First-principles data

r2SCAN+rVV10 gives Ca(NH3)2Cl2 (space group Imma) an atomic volume of 12.9 Å^3/atom. r2SCAN+U gives orthorhombic YVO3 (space group Imma, No. 74) an atomic volume of 11.4 Å^3/atom. Experiment gives YVO3 (Pnma) a volume of 11.14 Å³/atom (diffraction).